DFT results

Crystal	Symmetry	Theory	Volume [Å³/atom]	experiment
DyNiSb	F-43m	PBE+U	22	volume 20.92 Å³/atom (diffraction)
Cd4As2I3	Pa-3	HSE06+D3	30	volume 30.46 Å³/atom (diffraction)
La3S4	I-43d	revPBE+D3	23	volume 23.76 Å³/atom (diffraction)
Magnéli phase V5O9	P-1	RPBE	10	volume 10.09 Å³/atom (diffraction)
Cr	Im-3m	PBE0	14	volume 11.99 Å³/atom (diffraction)
pyrite-type RhSe2	-	HSEsol	17	volume 17.84 Å³/atom (diffraction)
β-UO3	P21	PBEsol	15	UO3 (Pm-3m): volume 18.06 Å³/atom (diffraction)
Cr7C3	Pnma	PBE0	11	volume 9.63 Å³/atom (diffraction)